Formula & Space group & System & Theory & Result & measured \\
\hline
lithium tantalate & Cmcm & - & HSE06@PBE & calculated electronic band gap 5.5 eV & LiTaO3 (R3c): band gap 4.5 eV (UV absorption edge) \\
PbTiO2S & P4/mmm & on the lattice of PbHfO2S & PBE & average nearest-neighbour interatomic distance 2.342 Å; average distance from the Ti site to its 4 nearest neighbors 2.064 Å & - \\